DFT results

According to HSE12, trigonal GaB2P3 (P3m1) has a calculated Eg of 0.93 eV.
At the r2SCAN+D4 level, orthorhombic Al2B3As3Sb2 (Imm2) shows a calculated Eg of 0.00 eV.
At the DD-r2SCANH level, rhombohedral ordered Cs0.5K0.5H (R3m) shows a calculated Eg of 5.29 eV.
According to LDA, Hf2Ge (I4/mcm) (+0.5% uniaxial strain along [110]) has a calculated Eg of 0.00 eV. As measured, unstrained Hf2Ge (I4/mcm) has a band gap of 0 eV (metallic, no gap).
At the r²SCAN level, Rb2InBiBrCl5 (P1) shows a calculated Eg of 2.18 eV.
At the HISS level, monoclinic InScO2 (C2/m) shows a calculated Eg of 0.00 eV.
At the PBEsol level, CdZn5S4Te2 (Cm) shows a calculated Eg of 0.78 eV.
At the PBEsol+D3(BJ) level, orthorhombic BaSeBr (Immm) shows a calculated Eg of 1.59 eV.